Computed values

DFT (r2SCAN) run on 4H diamond (carbon) (P63/mmc, no. 194), (0001) surface plane, 4.1 Å thick hydrogen-passivated film finished: distance between the slab's top and bottom atomic planes, not counting H = 2.531 angstrom, d_min (non-H atoms only) = 1.530 angstrom
DFT (PBE) run on indium(II) selenide, ultrathin sheet finished: conduction band minimum below the vacuum level = 4.24 eV
DFT (PBEsol) run on AlGa2In2P5 (Cm, no. 8) finished: a-axis lattice constant = 13.14 angstrom, b lattice parameter = 3.971 angstrom, lattice constant c = 9.736 angstrom
PET-OMAD-S (machine-learned potential) run on L11 PdPt finished: volume = 14.7 Å^3/atom
PBE+D3(BJ) run on HfSeTe (P3m1) finished: density of states within about 0.2 eV of the Fermi energy = 0.218 states/eV per atom, Fermi-surface average of v_F = 4.199 10⁵ m/s
PET-OMat-S (machine-learned potential) run on NiCoFe (P3m1, no. 156) finished: ΔH_f = 0.02 eV per atom
DFT (r2SCAN) run on AlGa2In3P6 (C2, no. 5), (100) surface plane, 18.0 Å thick finished: specific surface energy = 0.77 J/m2
DFT (PBEsol) run on ordered Sn0.5Si0.5O2 (P-421m, no. 113), (100) surface plane, 8.9 Å thick finished: mean nearest-neighbour distance = 1.793 angstrom, geometric slab thickness excluding atomic radii = 8.755 angstrom, closest atom–atom distance = 1.675 angstrom
DFT (PBEsol) run on PtTe (R-3m, no. 166) finished: volume = 22.5 Å^3/atom [observed: volume 22.65 Å³/atom (diffraction)]
HSE06+D3(BJ) run on HgMgGeSe4 (C2, no. 5) finished: calculated E_gap = 1.65 eV
r²SCAN+rVV10 run on Bi2Sb2Se3Te3 (Pm, no. 6), ultrathin sheet, 2 ML finished: calculated minimum direct energy gap = 0.509 eV
LAK run on rock-salt vanadium(IV) carbide, Mo dopant on a vanadium site, substituted fraction x = 1/16 finished: density of states within about 0.4 eV of the Fermi energy = 0.530 states/eV per atom